{"formula": "Sn₃Pb₃S₄Se₂", "sg": "P3m1", "case": "under uniaxial strain of -3% in the [112̄0] direction", "xc": "r²SCAN", "uniaxial stress (tension positive) [GPa]": -1.562}
{"formula": "SiGe", "sg": "P6̄m2", "xc": "WC", "G_H [GPa]": 53.07, "Hill-averaged Young's modulus [GPa]": 130.1, "elastic stiffness coefficient c11 [GPa]": 160.2, "elastic stiffness coefficient c12 [GPa]": 46.18, "elastic stiffness coefficient c13 [GPa]": 28.29}
{"formula": "AlSb", "sg": "P63/mmc", "xc": "PBEsol+D3(BJ)", "remark": "doubtful: it includes the strain energy of another functional's geometry", "enthalpy of formation [eV atom⁻¹]": 0.02, "experimental value": "AlSb (F-43m): formation enthalpy = -50.2 kJ/mol"}
{"formula": "SnCoNi₂", "sg": "F4̄3m", "xc": "SevenNet-0 (machine-learned potential)", "remark": "without LO-TO splitting", "highest Γ-point phonon frequency [1/cm]": 187}
{"formula": "Pt₃V₂S₄Se₆", "sg": "P3m1", "case": "+1.5% biaxial strain parallel to (0001)", "xc": "r²SCAN+D3(BJ)", "magnetic moment [μB per atom]": 0.16}
{"formula": "S", "sg": "P2₁/c", "xc": "HSE06+D3(BJ)", "theoretical energy gap [eV]": 3.31, "experimental value": "S (Fddd): band gap = 2.65 eV (298 K)"}
{"formula": "Ca2MgAg4Ga3", "sg": "P-4m2", "xc": "HSEsol", "volume [Å^3/atom]": 20.9}
{"formula": "AlInPAs", "sg": "I4₁md", "xc": "LDA", "density of states within about 0.2 eV of the Fermi energy [states/eV per atom]": 0.399}
{"formula": "LuLaP₂", "sg": "P4/mmm", "xc": "GGA-PBEsol", "density of states within about 0.2 eV of the Fermi energy [states/eV per atom]": 0.111, "G_H [GPa]": 54.46, "Hill-averaged Young's modulus [GPa]": 134.0, "elastic stiffness coefficient c11 [GPa]": 150.0, "elastic stiffness coefficient c12 [GPa]": 73.61, "elastic stiffness coefficient c13 [GPa]": 24.32}
{"formula": "L12 Al₃U", "case": "under uniaxial strain of +0.75% in the [001] direction", "xc": "TM", "remark": "not the ground state", "volume [Å^3/atom]": 19.0, "experimental value": "unstrained Al3U (Pm-3m): volume = 19.23 Å³/atom (diffraction)"}
{"formula": "Ni₅PtSi₆", "sg": "Pmm2", "xc": "r²SCAN", "enthalpy of formation [eV atom⁻¹]": -0.42}
{"formula": "C₄N₅S₃", "sg": "P1̄", "xc": "r²SCAN+D4", "volume [Å^3/atom]": 13.6, "experimental value": "volume = 14.26 Å³/atom (293 K, diffraction)"}
{"formula": "Mg₃Sn₂S₄Se", "sg": "R3m", "xc": "EV93", "electron band mass [m₀]": 0.89}
{"formula": "TaLaMg₂O₆", "sg": "R3̄", "xc": "HSE06+BSE", "remark": "doubtful", "binding energy of the first direct exciton [eV]": 1.040, "first bright exciton energy E_X [eV]": 5.042, "strong-absorption edge at α = 10 × 10⁴ cm⁻¹ [eV]": 4.898, "reflectivity at 589 nm [%]": 12.67, "589 nm refractive index": 2.105}
{"formula": "Co₃Ti₃GeSi₂", "sg": "P6̄", "case": "under uniaxial strain of +3% in the [0001] direction", "xc": "r²SCAN", "density of states within about 0.2 eV of the Fermi energy [states/eV per atom]": 0.608, "strain energy E_s [meV/atom]": 7.568, "uniaxial stress (tension positive) [GPa]": 6.629}
{"formula": "Sr2RhCdN", "sg": "P4/mmm", "case": "-1% uniaxial strain along [001]", "xc": "revTPSS", "density of states within about 0.2 eV of the Fermi energy [states/eV per atom]": 0.404}
{"formula": "ZnCo₃Mn₅Ti₃", "sg": "P3m1", "xc": "PBEsol+DMFT", "largest screened d-shell local moment in the paramagnetic phase [μ_B]": 0.935, "largest equal-time local magnetic moment of any d shell [μ_B]": 2.202, "effective mass enhancement": 1.611}
{"formula": "CuMoSe4", "sg": "P1", "case": "P1 order with 50% unlike pairs", "xc": "GGA-PBEsol", "density of states within about 0.4 eV of the Fermi energy [states/eV per atom]": 0.536, "energy per atom referenced to the P1̄-ordered phase with 0% unlike pairs [meV/atom]": 17.89}
{"formula": "Al₂NiPt", "sg": "Pm3̄m", "xc": "PET-OMat-S (machine-learned potential)", "volume [Å^3/atom]": 13.4}
{"formula": "Pb4SnSTe2Se2", "sg": "C2/m", "xc": "r²SCAN", "theoretical energy gap [eV]": 0.52}
{"formula": "HfSSe", "sg": "P6₃mc", "case": "under uniaxial strain of -0.75% in the [11̄00] direction", "xc": "QSGW", "theoretical energy gap [eV]": 1.72}
{"formula": "TiHf₂Zr₃Ge₂P", "sg": "Amm2", "case": "Amm2 configuration, 67% heteroatomic pairs", "xc": "GGA-PBEsol", "theoretical energy gap [eV]": 0.00}
{"formula": "SrCuSi2", "sg": "Cmcm", "xc": "SevenNet-0 (machine-learned potential)", "volume [Å^3/atom]": 19.4}
{"formula": "In₃Ni₄Y₂", "sg": "P3̄m1", "xc": "GGA-PBEsol", "theoretical energy gap [eV]": 0.00}